Computed values

## Sn2SiGeO8 in Pm
revPBE+D3(BJ) results
remark: doubtful: it includes the strain energy of another functional's geometry
alloy formation enthalpy from the Pmn21 parent compounds SnSiO4 and SnGeO4: 3.304 meV/atom

## HfTiO4 (hafnium titanate) in P2_12_12, (0 1 0) surface, 5.1 Å film
r²SCAN results
EA: 3.65 eV

## Ca4SnPbO8 in P2/m
GGA-PBE results
atomic volume: 13.9 Å^3/atom

## SnSiO4 in Cmmm, N-for-O substitution (4-fold site), 25% N
GGA-PBEsol results
total spin moment per cell: 1 μB
maximum local spin moment: 0.582 μB

## (11-20)-oriented AlSc3N4 surface in R-3m, 4.7 Å film
GGA-PBE results
surface energy: 2.85 J/m²

## WTi3Si8 in C2, neutral interstitial O atom, 36-atom cell
r²SCAN results
electronic density of states near the Fermi level (within about 0.4 eV): 0.346 states/eV per atom

## EuS in Fm-3m, (001) surface, 8.6 Å film
GGA-PBE results
total magnetic moment per atom: 3.49 μ_B/atom

## Mo3NaSe3 in P6_3/m
PW91 results
remark: doubtful: it includes the strain energy of another functional's geometry
ΔEf: -0.64 eV/atom

## FePS3 (iron thiophosphate), neutral vacant P site in a sheet, 30-atom cell
GGA-PBEsol results
IP: 5.20 eV

## K2PdBr4 (dipotassium tetrabromopalladate) in P4/mmm
GGA-PBEsol results
atomic volume: 33.1 Å^3/atom
experimental value: volume 33.79 Å³/atom (diffraction)

## (0001)-oriented α-quartz silicon(IV) oxide surface, 5.5 Å film
HSE06@PBE results
EA: 4.21 eV
experimental value: SiO2 (phase not stated): electron affinity 0.9 eV

## (1 1 0)-oriented ZnMn surface in Pm-3m, 6.2 Å film
GGA-PBE results
electron work function: 4.66 eV

## CaF2-type nickel disilicide
GGA-PBE results
electronic density of states near the Fermi level (within about 0.2 eV): 0.291 states/eV per atom
avg. Fermi velocity vF: 6.640 10⁵ m/s

## ScTi3N4 in R-3m
GGA-PBE results
ΔEf: -1.76 eV/atom

## NiPS3 in C2/m
PBE+D3(BJ) results
remark: not the ground state
electronic density of states near the Fermi level (within about 0.2 eV): 0.276 states/eV per atom
near-EF spin polarization: -2.80 %
maximum local spin moment: 1.216 μB
experimental value: ordered moment 1.05 μB (monoclinic layered honeycomb, for Ni, quoted from earlier experiment)

## romarchite (tin(II) oxide), free-standing 2D crystal, 3 layers
optB88-vdW results
IP: 4.46 eV
experimental value: SnO (P4/nmm): ionisation energy 4.65 eV (film, p-type, measured in air, photoelectron spectroscopy in air)